Computed values

When CaPtGa (No. 62) is calculated with r2SCAN, the volume per atom is 19.8 Å³/atom. As measured, it has a volume of 20.14 Å³/atom (diffraction).
We ran r2SCAN on HgIn$_{2}$S$_{4}$ thiospinel and found that its E$_{g}$^dir (r2SCAN starting bands) is 1.20 eV. When HgIn2S4 (Fd-3m) is measured, the smallest direct gap is 1.75 eV (optical reflection).
When β-Zn2P2O7 (C2/m) is calculated with HSE06 (remark: without LO-TO splitting), the highest Γ-point phonon frequency is 1137 cm^-1.
We ran HSE06 on Zr$_{2}$RhIrBi$_{2}$ (No. 122) and found that its calculated bandgap is 1.42 eV.
When Ni$_{3}$Zn$_{3}$Si$_{4}$ (No. 229) is calculated with a learned potential, at 300 K with vibrations, on a structure that the potential relaxed and DFT didn't, the MLIP atomic volume at room temperature with phonon contributions is 13.55 Å³/atom.
We ran r2SCAN on CdAlSbTe (P3m1) and found that its calculated E$_{g}$^dir is 1.46 eV.
We ran r2SCAN on SnF3 (R-3) and found that its ε$_{∞}$ (r2SCAN) is 2.62.
When Rb2TeI2Cl4 (C2/m) is calculated with r2SCAN, the optical dielectric constant is 3.92.
We ran r2SCAN+rVV10 on CaLaSi$_{4}$ (No. 119) and found that its volume per atom is 21.1 Å³/atom.
We ran PBE on Ni$_{2}$HfTe$_{2}$ (No. 164) and found that its ρ$_{calc}$ is 7.79 g/cm3, its energy relative to the most stable decomposition products is 53 meV/atom, its energy of cohesion is 4.62 eV atom⁻¹ and its electronic density of states at the Fermi level N(E$_{F}$) is 0.24 per eV per atom.
We ran HSE06 on ZrNI (No. 119) and found that its calculated bandgap is 2.14 eV.
We ran r2SCAN on Ra$_{2}$CuSe (No. 156) and found that its net spin moment is 0.00 μ_B/atom.
We ran r2SCAN on B-Nb$_{2}$O$_{5}$ (No. 15) (temperature: 300) and found that its highest principal lattice thermal conductivity (LTC) at room temperature from an r2SCAN phonon BTE calculation is 8.46 W m-1 K-1, its lattice thermal conductivity along the least conductive direction at room temperature (r2SCAN) is 5.36 W m-1 K-1, its maximum-to-minimum directional phonon thermal conductivity ratio at room temperature from the r²SCAN functional is 1.6, its average LTC at room temperature excluding isotope scattering, from r2SCAN Boltzmann transport calculations is 6.99 W m-1 K-1, its mean relative phonon linewidth at room temperature (r2SCAN) is 2.1 % and its fraction of the phonon thermal conductivity carried by interband tunneling at room temperature (r2SCAN BTE) is 8 %.
We ran Boltzmann equation in PET-MAD, on a structure that the potential relaxed and DFT didn't on Sr$_{5}$Cd$_{2}$Se$_{7}$ (No. 12) (temperature: 300) and found that its κ$_{C}$/(κ$_{P}$ + κ$_{C}$) at room temperature (phonon BTE, ML potential) is 36 %, its relative contribution of four-phonon processes to the scattering of heat-carrying modes at room temperature, from the Boltzmann transport equation with a machine-learned potential is 15 % and its phonon mean free path at 50% cumulative lattice thermal conductivity at room temperature (BTE, machine-learning potential) is 3.2 nm.
When TaVTe (No. 129) is calculated with r2SCAN+rVV10, the formation energy is -0.16 eV atom⁻¹.
We ran r2SCAN+rVV10 on alpha-NaFeO2-type KBiS$_{2}$ and found that its static dielectric constant κ is 40.9.
When ZrSeS2 (P21/m) is calculated with HSE06+D3, the calculated bandgap is 1.55 eV.
We ran HSE06 on Li$_{2}$GaAlO$_{4}$ (No. 7) and found that its calculated bandgap is 6.07 eV.
When NiAs-type ZrTe (No. 194) is calculated with r2SCAN+D4, the net spin moment is 0.00 μ_B/atom.
When CeCr$_{2}$B$_{6}$ (No. 71) is calculated with r2SCAN, the formation energy is -0.58 eV atom⁻¹.
We ran r2SCAN+rVV10 on In$_{3}$TeI (No. 63) and found that its ρ$_{calc}$ is 5.58 g/cm3, its energy relative to the most stable decomposition products is 137 meV/atom, its energy of cohesion is 2.63 eV atom⁻¹ and its electronic density of states at the Fermi level N(E$_{F}$) is 0.18 per eV per atom.
When Ga4Al2O9 (C2/m) is calculated with an optimally tuned hybrid with spin-orbit coupling, the calculated bandgap is 5.85 eV.
When YAlGeO$_{5}$ (No. 55) is calculated with an optimally tuned hybrid with spin-orbit coupling, the calculated bandgap is 7.15 eV.
When Ti$_{7}$Fe$_{16}$AlSi$_{8}$ (No. 225) is calculated with r2SCAN (remark: metallic, and in good metals electrons carry most of the heat), the Debye velocity v$_{D}$ is 5.39 km/s, the longitudinal sound velocity along the fastest direction is 8.29 km/s, the speed of the slowest acoustic mode in its slowest direction is 4.83 km/s, the longitudinal acoustic impedance of the polycrystalline aggregate is 56.7 MRayl and the Cahill–Watson–Pohl κ$_{L}$,min at room temperature is 1.47 W m-1 K-1.